## 12R-Cs2NaFeF6
r2SCAN results
volume: 17.2 Å^3/atom
expt.: volume = 17.39 Å³/atom (diffraction)

## LiCoF4 (P21/c)
r2SCAN+U fit to orders results
magnon bandwidth from energy mapping: 29 meV
paramagnetic Curie temperature θp by total-energy mapping of magnetic orders: -223 K
magnon velocity from energy mapping: 12.0 km/s
MFA antiferromagnetic transition temperature T_N by energy-mapping analysis: 221 K

## Ba2CdPb (Fm-3m, #225)
r2SCAN+rVV10 results
bulk modulus K: 28 GPa

## Ba2Ti2Ta3O9 (P4/mmm, #123)
r2SCAN results
ΔEf: -2.99 eV atom⁻¹

## Ti5Ga3 (I4/mcm, #140)
r2SCAN results
volume: 16.2 Å^3/atom
expt.: Ti5Ga3 (P63/mcm): volume = 16.55 Å³/atom (diffraction)

## NaInTe2 (I4/mcm, #140)
HSE06 with spin-orbit coupling results
HSE06 direct–fundamental gap difference including SOC: 0.27 eV
SOC-induced band gap narrowing (HSE06): 0.11 eV

## Hg2ScBr5 (C2/m, #12)
HSE06 results
calculated electronic band gap: 2.94 eV

## Y2Au2In (P4/mbm, #127)
PBE results
ΔEf: -0.84 eV atom⁻¹

## ScMg5Au4 (R-3m, #166)
r2SCAN results
theoretical density: 8.55 g cm⁻³
energy relative to the most stable decomposition products: 21 meV per atom
cohesive energy of the solid: 3.23 eV atom⁻¹
total DOS at the Fermi energy: 0.37 per eV per atom

## KAlSi3O8 (C2, #5)
r2SCAN0 results
volume: 13.9 Å^3/atom

## Li2CrO3 (C2/m, #12)
r2SCAN+U results
largest atom-resolved magnetic moment: 1.67 μ_B
μ_0M_s: 0.00 T
energy of the lowest non-ferromagnetic order relative to the ferromagnetic state: -7 meV per magnetic atom

## CrVF4 (C2/m)
r2SCAN results
volume: 12.6 Å^3/atom